Calculated properties

1. Nb7Mo [P4/mmm], -0.75% biaxial strain in the (110) plane: vdW-DF-C09 calculated band gap 0.0 eV
2. LaAlHfO5 [C2/c]: r2SCAN mean electron mass 0.68 electron masses
3. Ru₂P₂SeS [P1̄], P-1 order with 64% unlike pairs: HSE06 calculated band gap 1.1 eV
4. HfFeCo₄ intermetallic [F4̄3m]: HISS calculated band gap 0.0 eV
5. titanium molybdenum rhenium selenide TiMoReSe₆ [P3m1]: rVV10 volume 22 Å³ per atom
6. B₅AlP₅As [P3m1]: PET-OMAD-S (machine-learned potential) elastic constant C44 77.77 GPa, Poisson's ratio (Hill average) 0.217, Vickers hardness (empirical estimate) 14.14 GPa, longitudinal speed of sound in a polycrystal 8.889 km/s, transverse speed of sound in a polycrystal 5.343 km/s, elastic Debye temperature 746.1 K
7. tantalum manganese selenide TaMnSe₅ [P2₁/m]: rVV10 (remark: not the ground state) lattice constant a 9.255 Å, lattice constant b 3.576 Å, lattice constant c 10.54 Å, density 6.650 g/cm³, mean distance to the nearest neighbour 2.547 Å, β of the conventional cell 115.5 °
8. Na2MnTeO6 [R3], spins ferromagnetic: r2SCAN net moment 0.3 μB per atom
9. MnFe₂SiGe [Pmm2]: PET-OMat-S (machine-learned potential) energy of formation -0.2 eV per atom
10. CSe2 [P42/mnm]: LAK calculated band gap 2.6 eV
11. magnesium chloride MgCl₂, 2D sheet: WC (remark: doubtful: the differences between the cells may be largely numerical noise or rounding) mean electron mass 0.38 electron masses
12. InGa₆P₄Sb₃ [Cm]: PET-OMat-S (machine-learned potential) bulk modulus 55 GPa
13. zinc vanadium oxide Zn₃V₂O₈ [R3̄m], +2% biaxial strain in the (0001) plane, other dimensions held: RS-DDH calculated smallest direct gap 5.376 eV [experiment: unstrained Zn3V2O8 (Cmce): band gap 2.96 eV (powder, UV-vis absorption edge with integrating sphere)]
14. Mn₃Ru₃Pt₂Ni₂ intermetallic [P4mm]: PBEsol+DMFT (remark: not the ground state) largest lasting moment of a d shell in the paramagnet 3.520 μB, largest instantaneous moment of a d shell 3.683 μB
15. Sr3As2 [Fdd2]: HSE06 (remark: doubtful: it includes the strain energy of another functional's geometry) energy of formation -1.2 eV per atom [experiment: Sr3As2 (phase not stated): formation enthalpy -147.3 kcal/mol (298 K)]
16. Na₄TeO₅ [I4], +1% biaxial strain in the (110) plane: TPSSh calculated smallest direct gap 3.196 eV
17. uranium iridium germanide UIr₂Ge₂ [I4/mmm], +3% biaxial strain in the (001) plane, other dimensions held: PBEsol+SOC (remark: not the ground state; doubtful) calculated band gap 0.0 eV
18. VCrPt6 [P4/mmm], -0.75% biaxial strain in the (001) plane: PBEsol volume 14 Å³ per atom
19. BaIn₂ intermetallic [P6/mmm]: SevenNet-l3i5 (machine-learned potential) elastic constant C44 15.59 GPa, highest zone-centre vibration of the computed cell 109.0 cm⁻¹, Poisson's ratio (Hill average) 0.337, longitudinal speed of sound in a polycrystal 2.207 km/s, transverse speed of sound in a polycrystal 1.093 km/s, elastic Debye temperature 112.1 K
20. CaTiPb2O6 [P4mm], +1.5% biaxial strain in the (001) plane: GW (G0W0 from PBE) calculated band gap 1.4 eV
21. MnCo₃Pt₂Ni₂ intermetallic [P4̄m2], at 4 GPa: r²SCAN+rVV10 net moment 1.4 μB per atom
22. C₃Si [Pmma]: HSE06 calculated band gap 1.5 eV
23. plutonium iron boride PuFe₃B₂ [P6/mmm]: PBEsol (remark: doubtful) volume 10 Å³ per atom
24. Co₃SiTe₄ [I4̄2m]: PBEsol density 6.486 g/cm³, mean distance to the nearest neighbour 2.438 Å, lattice constant a 5.664 Å, lattice constant c 11.42 Å, mean distance from the Co site to its 4 nearest neighbours 2.414 Å
25. ytterbium chloride YbCl₂ [P3̄m1]: r²SCAN+rVV10 volume 26 Å³ per atom [experiment: YbCl2 (Pbca): volume 25.61 Å³/atom (diffraction)]
26. cadmium niobium oxide Cd₂Nb₂O₇ [C2/m]: MACE-MPA-0 (machine-learned potential) bulk modulus 71 GPa
27. TiCo7 [Fm-3m], -1.5% biaxial strain in the (001) plane: vdW-DF2 density of states within about 0.2 eV of the Fermi level 1.386 states/eV per atom, spin polarisation near the Fermi level -27.47 %, largest spin moment on one atom 1.226 μB
28. strontium lanthanum niobium oxide Sr₂LaNbO₆ [C2/m]: r2SCAN mean distance from the Sr site to its 5 nearest neighbours 2.569 Å
29. sodium lithium iodide Na₄LiI₅ [R3̄m]: GW (G0W0 from r²SCAN) calculated band gap 6.0 eV
30. VClBr₃ [Pmn2₁], at 0.5 GPa: r²SCAN+D3(BJ) net moment 0.2 μB per atom
31. yttrium silver silicide YAg₂Si₂ [I4/mmm]: r2SCAN density of states within about 0.2 eV of the Fermi level 0.196 states/eV per atom, shear modulus (Hill average) 56.81 GPa, Young's modulus (Hill average) 144.7 GPa, elastic constant C11 168.0 GPa, elastic constant C12 69.58 GPa, elastic constant C13 75.52 GPa
32. molybdenum indium aluminum carbide Mo₄InAlC₂ [P6̄m2]: optB88-vdW density of states within about 0.2 eV of the Fermi level 0.597 states/eV per atom